{"formula": "Pd", "sg": "Fm-3m", "xc": "revPBE", "volume [Å³ per atom]": 16, "lab value": "volume 14.75 Å³/atom (diffraction)"}
{"formula": "HfCo2Si", "sg": "P4/mmm, tetragonal", "xc": "RPBE", "electronic DOS in a window of about ±0.4 eV centered on the Fermi energy [states/eV per atom]": 0.674}
{"formula": "NbS2", "case": "ultrathin sheet, two layers, parallel, S over a deeper S", "xc": "PBE+D2", "electronic DOS in a window of about ±0.2 eV centered on the Fermi energy [states/eV per atom]": 0.576}
{"formula": "CoO2", "case": "sheet, two layers, turned 180°, O over Co", "xc": "LDA", "net magnetic moment μ [μB/atom]": 0.3}
{"formula": "Ti4CoNiCu2", "sg": "P4mm, tetragonal", "case": "1 + 1 superlattice", "xc": "MS2", "electronic DOS in a window of about ±0.4 eV centered on the Fermi energy [states/eV per atom]": 0.794, "spin polarization around the Fermi energy [%]": -12.16, "maximum local spin moment [μ_B]": 1.384}
{"formula": "MoTe2", "case": "ultrathin sheet", "xc": "rev-vdW-DF2", "cell length a [Å]": 3.544, "mean nearest-neighbour (NN) spacing [Å]": 2.736, "height difference Δz between the highest and lowest atoms [Å]": 3.632}
{"formula": "Ba2AsPBr2", "sg": "P1, triclinic", "case": "1 + 1 superlattice", "xc": "SevenNet-l3i5 (machine-learned potential)", "volume [Å³ per atom]": 34}
{"formula": "ordered In0.5Ga0.5Se", "case": "ultrathin sheet", "xc": "PBE0@PBE", "remark": "doubtful", "E_vac − E_CBM [eV]": 3.8}